Formula & Symmetry & System & measured & Method & Result \\
\hline
VCrSi$_{4}$ & P4/mmm, no. 123 & - & - & r2SCAN & heat of formation -0.3 eV per atom \\
FeVOF$_{6}$ & Ima2, no. 46 & - & - & a test of r2SCAN+U's magnetic order (no splitting calculated) & HSE06-calculated average altermagnetic (AM) splitting of opposite-spin bands 0.000 eV \\
sodium tetrafluoroscandate & I4$_{1}$/a, no. 88 & - & - & HSE06 & computed bandgap 8.7 eV \\
EuMg2H6 & P4/mmm & - & - & r2SCAN & K$_{0}$ 45 GPa \\
Ta5Ni2Ge3 & Cmc21 & - & - & r2SCAN & magnetic moment per atom 0.0 μ_B/atom \\
rock-salt yttrium monoantimonide & - & - & density = 5.97 g/cm³ (cubic) & HSE06 & calculated density 5.89 g/cm^3 \\
MnNi2Be & Fm-3m & - & - & r2SCAN & magnetic moment per atom 1.2 μ_B/atom \\
LiCrMo$_{2}$O$_{8}$ & P2, no. 3 & - & - & r2SCAN+U & cell volume per atom 11 A^3/atom \\
D019 Fe3Ga & P63/mmc & - & Fe3Ga (Pm-3m): volume = 12.45 Å³/atom (diffraction) & PBE & cell volume per atom 12 A^3/atom \\
Na$_{3}$CrO$_{7}$ & Cmm2, no. 35 & - & - & PBE & magnetic moment per atom 0.0 μ_B/atom \\
SrRuSbF & P4/nmm, no. 129 & - & - & r2SCAN & cell volume per atom 20 A^3/atom \\
tripotassium phosphide & P6$_{3}$/mmc, no. 194 & - & - & r2SCAN+rVV10 & cell volume per atom 34 A^3/atom \\
CsCl$_{3}$ & P4/mmm, no. 123 & - & - & r2SCAN & cell volume per atom 41 A^3/atom \\
SrInGaH$_{2}$ & P3m1, no. 156 & - & - & r2SCAN & cell volume per atom 18 A^3/atom \\
LiBa2InS4 & C2 & - & - & r2SCAN & cell volume per atom 26 A^3/atom \\
Y$_{4}$B$_{7}$C$_{9}$ & Pm, no. 6 & - & - & PBE & magnetic moment per atom 0.0 μ_B/atom \\
Co$_{6}$S$_{7}$ & R3m, no. 160 & - & - & r2SCAN & computed bandgap 0.0 eV \\
Cs$_{2}$AuCl & P4/mmm, no. 123 & - & - & r2SCAN+rVV10 & heat of formation -1.3 eV per atom \\
Ba2AuN & Cmcm & - & - & r2SCAN+rVV10 & magnetic moment per atom 0.0 μ_B/atom \\
PbAu$_{2}$S$_{2}$ & P4$_{1}$2$_{1}$2, no. 92 & - & - & r2SCAN with spin-orbit coupling & VBM spin splitting (r2SCAN) 11 meV; r2SCAN spin splitting at the conduction band minimum 27 meV; valence-band-edge valley splitting calculated with r²SCAN 0.000 meV \\
ThTeSe & P213 & - & - & HSE06 & computed bandgap 2.4 eV \\
Ti4Ta3V & Im-3m & no spin & - & r2SCAN & K$_{0}$ 151 GPa \\
ZrNi$_{2}$Al$_{3}$ & P6/mmm, no. 191 & - & - & PBE & cell volume per atom 15 A^3/atom \\
LaCo$_{2}$Al$_{9}$ & P6/mmm, no. 191 & - & - & r2SCAN & cell volume per atom 17 A^3/atom \\
TcMnAl2 & Fm-3m & - & - & r2SCAN & heat of formation -0.4 eV per atom \\
MoO(OH)2·H2O & Pc & - & - & r2SCAN+U+rVV10 & calculated density 3.80 g/cm^3; formation energy ΔE$_{cp}$ relative to the most competing phases 94 meV per atom \\
Na$_{3}$TiF$_{6}$ & P2$_{1}$/c, no. 14 & - & - & r2SCAN+U & cell volume per atom 13 A^3/atom \\
RbLaO$_{2}$ & R$\bar{3}$m, no. 166 & gap: HSE06, wavelength: 589, thickness: 500 & - & r2SCAN with independent particles and HSE06's gap, at 589 nm & refractive index n at 589 nm (below the direct band gap) 1.88; birefringence Δn at 589 nm for a photon energy below the direct gap 0.088 \\
InNbS2 & P-6m2 & - & - & r2SCAN+rVV10 & heat of formation -1.0 eV per atom \\
Li$_{2}$MgB$_{2}$F$_{2}$ & R3m, no. 160 & - & - & PBE & magnetic moment per atom 0.0 μ_B/atom \\
selenium oxydibromide & P$\bar{1}$, no. 2 & - & SeOBr2 (phase not stated): density = 3.5 g/cm³ & r2SCAN+D4 & calculated density 3.80 g/cm^3; formation energy ΔE$_{cp}$ relative to the most competing phases 14 meV per atom \\
elemental lead & Fm$\bar{3}$m, no. 225 & - & - & r2SCAN & heat of formation 0.0 eV per atom \\